First-principles data

BaCo6As4 [P-6m2]; DFT (PBE); E_f: -0.2 eV/atom
PdLi3 [Pm-3m]; DFT (PBE) (remark: doubtful); ⟨v_F⟩: 7.667 10⁵ m/s
TaNb2C3 [No. 71], +1.5% (001) biaxial strain; DFT (PBEsol); cell volume per atom: 11 Å³ per atom
CaPbZrTiO6 [No. 99]; hybrid DFT (HSE06); computed minimum direct band gap: 4.241 eV
Ga2AlN3 [No. 156]; DFT (LDA); elastic stiffness coefficient c33: 429.9 GPa; elastic stiffness coefficient c44: 98.63 GPa
VSnSe4 [No. 164], uniaxially strained by +1.5% along [11-20], zero transverse strain; DFT (LDA); DOS within ~0.2 eV of E_F: 0.476 states/eV per atom; spin polarization around the Fermi energy: 69.57 %; maximum local spin moment: 1.581 μB
ZnSnPAs [No. 24], -3% (001) biaxial strain; MACE-MPA-0 (machine-learned potential); strain-induced change in total energy: 11.29 meV atom⁻¹; ⟨σ_∥⟩ (tension positive): -2.436 GPa
ordered Hf0.25Zr0.75O2 [No. 121]; DFT (PBEsol); cell volume per atom: 11 Å³ per atom
Sn2GeSiO8 [No. 47]; rigid-ion Morse (force field); min. optical phonon freq. at Γ (imag. as negative): -176.3 cm-1
InFeNiO4 [No. 160]; DFT (PBE); spin polarization around the Fermi energy: -14.29 %
SnZnSe2 [No. 166]; DFT (PBEsol); min. optical phonon freq. at Γ (imag. as negative): 27.48 cm-1
ZnGeN2 [P-6m2]; r2SCAN+D3(BJ)-ATM; cell volume per atom: 13 Å³ per atom [lab value: ZnGeN2 (Pna21): volume = 11.40 Å³/atom (diffraction)]
Hf2TiVO8 [P2/m]; DFT (PBE); E_f: -3.1 eV/atom
TaMo2N3 [No. 187]; PBE+SOC; DOS within ~0.4 eV of E_F: 0.418 states/eV per atom
Hf2Ti3TaN6 [No. 8]; DFT (r2SCAN); E_f: -1.8 eV/atom
Sr3HfTi2O9 [No. 123], pressurized to 7.5 GPa; DFT (PBEsol); computed minimum direct band gap: 2.072 eV
CrNbSe4, sheet, +1.2% biaxial strain in its plane; MACE-MPA-0 (machine-learned potential); strain-induced change in total energy: 1.386 meV atom⁻¹; mean normal membrane stress (tension positive): 0.492 N/m
TiO2-II [Pbcn], -2% biaxial strain in the (100) plane; DFT (LDA); hole effective mass (harmonic mean over directions): 2.098 m0; strain-induced change in total energy: 7.950 meV atom⁻¹; ⟨σ_∥⟩ (tension positive): -6.130 GPa [lab value: unstrained TiO2 (anatase, I41/amd): hole mass = 0.8 m_e (298 K)]
ordered Sn0.25Ge0.75 [No. 156]; PET-OMat-S (machine-learned potential); E_f: 0.0 eV/atom
ordered InSe0.5S0.5, sheet, biaxial strain ε_∥ = -1.2%; DFT (PBE) (remark: without LO-TO splitting); top zone-centre optical mode: 271 cm-1
Sc2InGaO6 [No. 146], +1% (0001) biaxial strain; DFT (LDA); electron effective mass m*: 0.44 m0
SnCdO2 [No. 99]; optB86b-vdW+U; cell volume per atom: 17 Å³ per atom
SnBiSbS4, sheet; PBE+D3(BJ) (remark: doubtful); ionization energy: 5.9 eV
Rb2PtH6 [No. 225], in the unit cell of Cs2PtH6; MACE-MPA-0 (machine-learned potential); modulus of rigidity (Hill average): 5.21 GPa; Hill-averaged Young's modulus: 13.09 GPa; elastic stiffness coefficient c11: 20.70 GPa; elastic stiffness coefficient c12: 3.12 GPa; elastic stiffness coefficient c44: 3.61 GPa; Poisson's ratio ν_H in the Hill approximation: 0.257